PBEsol predicts that rock-salt ZrC has an average volume per atom of 12.7 Å^3/atom. In experiments on it, the volume is 12.98 Å³/atom (298 K, diffraction).
PBE gives O replacing N (O_N) (site 2 of 3) in Ti4NbN5 in R-3m (O doping level: 6.67%) a density of states N(E) averaged over approximately EF ± 0.4 eV of 0.426 states/eV per atom.
SevenNet-l3i5 (machine-learned potential) predicts that W2MoSi6 in C2/m has a formation energy from the elements of -0.41 eV atom⁻¹.
PBE predicts that In2GaAs2Sb in P3m1 has a density of states N(E) averaged over approximately EF ± 0.4 eV of 0.089 states/eV per atom.
r2SCAN gives CdHgS2 in P3m1 (remark: doubtful: it includes the strain energy of another functional's geometry) a formation energy from the elements of -0.52 eV atom⁻¹.
r2SCAN gives the (010) face of HfTiSe4 in P21/m (slab thickness = 7.7 Å) an ionization potential of 6.25 eV.
PBE predicts that a neutral B vacancy in WB in C2/c (32-atom cell, W-rich) has an energy of formation of -0.33 eV.
PBEsol gives the (001) face of B11 ZrAg in P4/nmm (slab thickness = 6.5 Å) a mean nearest-neighbour distance of 2.856 Å, a geometric slab thickness excluding atomic radii of 4.532 Å and a smallest interatomic separation of 2.823 Å.
LAK predicts that the (100) face of Cd4HgS5 in I-4m2 (slab thickness = 4.2 Å) (remark: doubtful: it includes the strain energy of another functional's geometry) has a surface formation energy of 0.39 J/m2.
PBEsol gives Fe2Ni in I4/mmm an average volume per atom of 10.9 Å^3/atom.
PBE+D3(BJ) gives an ultrathin sheet of Mo3S4SeTe in Cm (1L) a theoretical minimum direct band gap of 1.619 eV.
PBEsol gives the (100) face of Cs2CuNbSe4 in Fddd (slab thickness = 4.3 Å) a surface formation energy of 0.87 J/m2.
LDA gives Hg substituting for Ga in In3GaAs4 in R3m (1 in 4) a theoretical E_gap (HOMO-LUMO) of 0.000 eV.
r2SCAN predicts that the (110) surface of LiRuIn2 in Fm-3m (11.4 Å film) has a density of states N(E) averaged over approximately EF ± 0.2 eV of 0.529 states/eV per atom.
PBEsol predicts that Mn substituting for Ru in ReRuB4 in P-6m2 (1 in 4) has a ΔE_sub of -0.22 eV.
LAK gives the (11-20) face of LaYO3 in P3m1 (slab thickness = 7.6 Å) (remark: doubtful: it includes the strain energy of another functional's geometry) a surface formation energy of 1.22 J/m2.